Computed values

GaMo₂N [Cmcm, #63] by r2SCAN → density ρ 9.09 g/cm^3, energy above the convex hull of competing phases 185 meV atom⁻¹, cohesive energy Ec 4.92 eV atom⁻¹, total density of states (TDOS) at EF 0.45 per eV per atom
PdTe [R-3m] by rev-vdW-DF2 → average volume per atom 24 Å³ per atom; vs experiment: PdTe (P63/mmc): volume = 21.17 Å³/atom (diffraction)
HgTe [P3221] by HSE06 → theoretical minimum direct band gap 1.10 eV; vs experiment: HgTe (zincblende, F-43m): band gap = 0.0 eV (298 K, zero-gap, direct)
Pt₃La₂CaAs₃ [R3̄c, #167], neutral lanthanum vacancy, in the lanthanum-rich limit by r2SCAN → formation energy 5.5 eV
CdPbBr₄ [P2₁2₁2₁, #19], (120) surface by r²SCAN+rVV10 → surface energy γ 0.2 J/m^2
TiAlLaSrO₆ [R3, #146], (022̄1) surface by r2SCAN → surface energy γ 1.3 J/m^2
AlCoO₃ [C2/m, #12] by DD-r²SCANH → theoretical bandgap 4.5 eV
GaAgSi₃H₂Cl₃ [P1̄, #2] by a search for surface states (r²SCAN) → theoretical extent of unoccupied surface states into the band gap 0.00 eV, theoretical extent of occupied surface states into the band gap 0.00 eV, theoretical total extent of surface states into the band gap 0.00 eV
RbAcSiO4 [Pnma], (001) surface by r2SCAN → surface energy γ 0.8 J/m^2
Y5W4Mo2O26 [P-1] by r²SCAN+U → shear modulus of elasticity 32 GPa, Young's modulus 81 GPa
MgAg₃Na₂Te₄ [P3̄m1, #164], (202̄1) surface by r2SCAN → surface energy γ 0.3 J/m^2
CdMgSrP₂ [P2₁/m, #11] by r2SCAN → density ρ 4.05 g/cm^3, energy above the convex hull of competing phases -5 meV atom⁻¹, cohesive energy Ec 3.23 eV atom⁻¹